Computed values

hcp Cd (space group P63/mmc) | PBE0 | elastic stiffness constant C33 54.1 GPa | elastic stiffness constant C44 30.5 GPa | elastic stiffness constant C66 45.8 GPa [lab value: C33 = 51.3 GPa (hexagonal, single crystal, 293 K, ultrasonic), C44 = 20 GPa (hcp, single crystal, 298 K), C66 = 36.5 GPa (hexagonal, single crystal)]
Re2C (space group P63/mmc, hexagonal) | revTPSS | elastic stiffness constant C33 1001 GPa | elastic stiffness constant C44 278 GPa | elastic stiffness constant C66 266 GPa
B2 TiFe | revPBE+D3 | elastic stiffness constant C33 427 GPa | elastic stiffness constant C44 90.9 GPa | elastic stiffness constant C66 90.9 GPa [lab value: C44 = 74.9 GPa (B2 (CsCl type), ultrasonic resonance and velocity)]
BaMn2P2 (space group I4/mmm, tetragonal) | B3LYP | elastic stiffness constant C33 84.9 GPa | elastic stiffness constant C44 14.4 GPa | elastic stiffness constant C66 31.1 GPa
rock-salt titanium carbide | MS2 | elastic stiffness constant C33 560 GPa | elastic stiffness constant C44 184 GPa | elastic stiffness constant C66 184 GPa [lab value: C44 = 178 GPa (halite, single crystal)]
chalcopyrite cadmium germanium arsenide | vdW-DF-cx | elastic stiffness constant C33 75.9 GPa | elastic stiffness constant C44 37.8 GPa | elastic stiffness constant C66 35.9 GPa [lab value: C33 = 86.6 GPa (single crystal), C44 = 42.1 GPa (tetragonal, single crystal, 298 K), C66 = 42.3 GPa (single crystal)]
Be3Al2Si6O18 (space group P6/mcc) | r2SCAN+D4 | elastic stiffness constant C33 286 GPa | elastic stiffness constant C44 65.6 GPa | elastic stiffness constant C66 90.4 GPa [lab value: C33 = 277.6 GPa (beryl, single crystal, 298 K), C44 = 66.1 GPa (hexagonal, single crystal, 298 K), C66 = 91 GPa (beryl, single crystal, adiabatic)]
zirconium nickel tin half-Heusler | vdW-DF3-opt2 | elastic stiffness constant C33 246 GPa | elastic stiffness constant C44 68.4 GPa | elastic stiffness constant C66 68.4 GPa
Li (space group Im-3m) | DFT (r2SCAN) | elastic stiffness constant C33 14.3 GPa | elastic stiffness constant C44 11.1 GPa | elastic stiffness constant C66 11.1 GPa [lab value: C44 = 9.6 GPa (single crystal)]
rock-salt tantalum carbide | SCAN | elastic stiffness constant C33 774 GPa | elastic stiffness constant C44 188 GPa | elastic stiffness constant C66 188 GPa [lab value: C44 = 190 GPa (B1, single crystal, neutron data)]
orthorhombic lanthanum gallate | rev-vdW-DF2 | elastic stiffness constant C33 294 GPa | elastic stiffness constant C44 92.5 GPa | elastic stiffness constant C66 95.2 GPa
H-phase Ti2CS | PBE+D3 | elastic stiffness constant C33 381 GPa | elastic stiffness constant C44 183 GPa | elastic stiffness constant C66 126 GPa
ceria (CeO2) | DFT (r2SCAN) | elastic stiffness constant C33 364 GPa | elastic stiffness constant C44 55.2 GPa | elastic stiffness constant C66 55.2 GPa [lab value: C44 = 60 GPa (Brillouin scattering)]
alpha-scandium | hybrid DFT (HSE06) | elastic stiffness constant C33 141 GPa | elastic stiffness constant C44 40.1 GPa | elastic stiffness constant C66 34.4 GPa [lab value: C33 = 107 GPa (hexagonal, single crystal, 298 K), C44 = 27.7 GPa (hcp, single crystal, 298 K), C66 = 26.8 GPa (hcp, single crystal, 298 K)]
dolomite CaMg(CO3)2 (space group R-3) | vdW-DF2 | elastic stiffness constant C33 111 GPa | elastic stiffness constant C44 39.7 GPa | elastic stiffness constant C66 65.6 GPa [lab value: C33 = 113 GPa (dolomite, 298 K), C44 = 40.5 GPa (Brillouin scattering)]
half-Heusler titanium cobalt antimonide | optB86b-vdW | elastic stiffness constant C33 272 GPa | elastic stiffness constant C44 69.5 GPa | elastic stiffness constant C66 69.5 GPa
Bi12TiO20 (space group I23) | revPBE+D3 | elastic stiffness constant C33 126 GPa | elastic stiffness constant C44 26.3 GPa | elastic stiffness constant C66 26.3 GPa [lab value: C44 = 24 GPa (295 K)]
nickel (space group Fm-3m, cubic) | vdW-DF3-opt2 | elastic stiffness constant C33 294 GPa | elastic stiffness constant C44 136 GPa | elastic stiffness constant C66 136 GPa [lab value: C44 = 125 GPa (single crystal, 300 K)]
orthorhombic zinc monoantimonide | revPBE | elastic stiffness constant C33 78.2 GPa | elastic stiffness constant C44 18.6 GPa | elastic stiffness constant C66 28.2 GPa
skutterudite iridium triarsenide | AM05 | elastic stiffness constant C33 277 GPa | elastic stiffness constant C44 85.7 GPa | elastic stiffness constant C66 85.7 GPa
rock-salt RbBr (space group Fm-3m) | r2SCANh | elastic stiffness constant C33 34.3 GPa | elastic stiffness constant C44 4.0 GPa | elastic stiffness constant C66 4.0 GPa [lab value: C44 = 3.84 GPa (300 K)]
YBCO-124 (Ba2YCu4O8) | DFT (PBE) | elastic stiffness constant C33 170 GPa | elastic stiffness constant C44 10.8 GPa | elastic stiffness constant C66 49.0 GPa
ferrous metasilicate (space group Pbca, orthorhombic) | HSEsol | elastic stiffness constant C33 136 GPa | elastic stiffness constant C44 53.3 GPa | elastic stiffness constant C66 62.2 GPa
portlandite calcium hydroxide | LAK | elastic stiffness constant C33 56.8 GPa | elastic stiffness constant C44 15.9 GPa | elastic stiffness constant C66 39.3 GPa [lab value: C33 = 35.4 GPa (single crystal, Brillouin scattering), C44 = 11.4 GPa (single crystal, Brillouin scattering), C66 = 35 GPa (portlandite, single crystal, Brillouin spectroscopy)]
jadarite (NaLiHSiB3O8) | vdW-DF-cx | elastic stiffness constant C33 123 GPa | elastic stiffness constant C44 33.3 GPa | elastic stiffness constant C66 29.4 GPa
CsCl-type CsI (space group Pm-3m) | revPBE | elastic stiffness constant C33 17.5 GPa | elastic stiffness constant C44 1.7 GPa | elastic stiffness constant C66 1.7 GPa [lab value: C44 = 6.44 GPa (CsCl type, single crystal, 286 K, adiabatic)]
barium zinc fluoride (space group Cmc21, orthorhombic) | optB88-vdW | elastic stiffness constant C33 78.9 GPa | elastic stiffness constant C44 17.7 GPa | elastic stiffness constant C66 28.3 GPa
nickel chromite (space group Fd-3m, cubic) | AM05 | elastic stiffness constant C33 234 GPa | elastic stiffness constant C44 52.7 GPa | elastic stiffness constant C66 52.7 GPa [lab value: C44 = 83.5 GPa (spinel)]
MoB-type tungsten monoboride | B3LYP | elastic stiffness constant C33 572 GPa | elastic stiffness constant C44 214 GPa | elastic stiffness constant C66 237 GPa
1T-titanium diselenide | rVV10 | elastic stiffness constant C33 45.6 GPa | elastic stiffness constant C44 13.4 GPa | elastic stiffness constant C66 39.9 GPa [lab value: C33 = 39 GPa (trigonal, single crystal, inelastic neutron scattering), C44 = 14.3 GPa, C66 = 39 GPa (trigonal, single crystal, inelastic neutron scattering)]
wulfenite (lead molybdate) (space group I41/a, tetragonal) | optB88-vdW | elastic stiffness constant C33 94.7 GPa | elastic stiffness constant C44 26.8 GPa | elastic stiffness constant C66 40.1 GPa [lab value: C33 = 95.2 GPa (experiment of Gabrielyan 1975), C44 = 26.7 GPa (experiment of Coquin 1971), C66 = 34.8 GPa (single crystal)]
γ′-trinickel aluminide | OFR2 | elastic stiffness constant C33 283 GPa | elastic stiffness constant C44 149 GPa | elastic stiffness constant C66 149 GPa [lab value: C44 = 125.1 GPa (single crystal, 300 K)]